First-principles data

Task: estimate the DFT (LDA) result for a sheet of Sb2Se2Te (+3% biaxial strain in its plane).
Answer: elastic strain energy 14.60 meV per atom and mean normal membrane stress (tension positive) 2.568 N/m

Task: estimate the PET-OMat-S (machine-learned potential) result for Nb3TaO8 (C222) (+2% biaxial strain in the (100) plane, other dimensions held).
Answer: elastic strain energy 8.488 meV per atom and average in-plane stress (σxx + σyy)/2 (tensile > 0) 5.208 GPa

Q: What does DFT (LDA) give for FeCoPtRh (Pmmm)?
A: The magnetization M is 1.11 Bohr magnetons per atom.

Task: estimate the HSE06@PBE result for gamma-tungstia.
Answer: computed energy band gap 2.79 eV
Experiment gives WO3 (P21/c) a band gap of 2.8 eV (monoclinic).

Q: What does r2SCAN+rVV10 give for bismuth(I) iodide (No. 216)?
A: The computed energy band gap is 0.00 eV.
Experimentally, BiI (C2/m) has a band gap of 0.17 eV (roughly, a direct gap, at 80 K, by angle-resolved photoemission, on a single crystal).

Task: estimate the DFT (r2SCAN) result for L21 MnNi₂Sn.
Answer: magnetization M 1.11 Bohr magnetons per atom
Experimentally, it has a saturation moment per atom of 1.02 μB.

Q: What does DFT (LDA) give for CoCuNb (No. 74) ((001) in-plane biaxial strain of -1.6%)?
A: The mean density of states in a window of roughly ±0.2 eV centred on EF is 1.267 states/eV per atom and the largest on-site spin moment is 0.000 Bohr magnetons.

Q: What does HSE06@PBE give for GeMg₂O₆Si (No. 146) ((0001) in-plane biaxial strain of -1.2%)?
A: The computed energy band gap is 6.82 eV.

Task: estimate the DFT-PBEsol result for B₂CoFe (No. 31).
Answer: mean density of states in a window of roughly ±0.2 eV centred on EF 0.622 states/eV per atom, spin polarization near the Fermi level -67.79 % and largest on-site spin moment 1.135 Bohr magnetons

Q: What does PET-MAD-S 1.6 (machine-learned potential) give for CdMg₂O₄Zn (No. 156) (at 6 GPa)?
A: The V/N is 12.3 Å³ per atom.

Task: estimate the BLYP result for AlN₃ScY (No. 44) (at 4 GPa).
Answer: V/N 11.8 Å³ per atom

Q: What does DFT-PBE give for C₂Ta₃ (No. 160)?
A: The bulk modulus B is 270 GPa.

Q: What does DFT (r2SCAN) give for AlGaIn₂O₆ (No. 8) ((001) in-plane biaxial strain of +2%)?
A: The average electron effective mass is 0.24 m0.

Q: What does WC give for rocksalt zinc telluride?
A: The V/N is 22.5 Å³ per atom.
In experiments on ZnTe (F-43m), the volume is 28.22 Å³/atom (diffraction).

Task: estimate the DFT-PBEsol result for face-centered cubic titanium.
Answer: mean density of states in a window of roughly ±0.2 eV centred on EF 1.647 states/eV per atom, mean magnitude of the group velocity on the Fermi surface 3.569 10⁵ m/s, Hill-averaged shear modulus GH 37.33 GPa, modulus of elasticity (Hill average) 101.0 GPa, elastic modulus C11 138.9 GPa and elastic modulus C12 101.4 GPa
In the lab, Ti (P63/mmc) shows a shear modulus of 44.8 GPa (99.0% Ti) and a Young's modulus of 110 GPa (annealed).

Task: estimate the PBE+D3(BJ) result for Al₂SSe (No. 187).
Answer: lowest ω_opt(Γ) (< 0 if imaginary) 23.78 cm-1 and one-third of the trace of the high-frequency dielectric tensor 6.363

Task: estimate the HSEsol result for zinc monoxide.
Answer: computed lowest direct bandgap 2.286 eV
In experiments on it, the band gap is 3.37 eV (wurtzite, bulk).

Task: estimate the HSE06@PBE result for SSe₅Sn₃ (No. 156).
Answer: computed lowest direct bandgap 1.414 eV
Experimentally, SSe5Sn3 (alloy, P-3m1) has an optical gap of 1.41 eV (300 K, piezoreflectance).

Task: estimate the rev-vdW-DF2 result for MnNbS₄ (No. 38) ((100) in-plane biaxial strain of +0.8%).
Answer: V/N 18.2 Å³ per atom

Q: What does DFT (LDA) give for cobalt monoaluminide (No. 166) ((0001)-layered antiferromagnetic order) (remark: doubtful: it includes the strain energy of another functional's geometry)?
A: The energy relative to the ferromagnetically initialized state is -1.29 meV per Co atom.

Q: What does DFT-PBEsol give for Br₂ClK₃ (No. 187) (P6̄m2 ordering, 38% unlike pairs)?
A: The unit cell dimension a is 4.429 Å, the c is 11.88 Å, the ρ is 2.570 g cm⁻³ and the mean distance to the closest neighbouring atom is 3.216 Å.

Q: What does SevenNet-l3i5 (machine-learned potential) give for FeMn₂Pd (No. 123)?
A: The V/N is 13.8 Å³ per atom.

Task: estimate the r2SCAN+rVV10 result for MgSnTe₂ (No. 123).
Answer: Hill-averaged shear modulus GH 30.20 GPa, modulus of elasticity (Hill average) 75.23 GPa, elastic modulus C11 89.75 GPa, elastic modulus C12 46.38 GPa, elastic modulus C13 12.38 GPa and elastic modulus C33 121.8 GPa

Q: What does PBE+D3(BJ) give for Ga₄Hg₄SSe₇ (No. 156)?
A: The V/N is 24.6 Å³ per atom.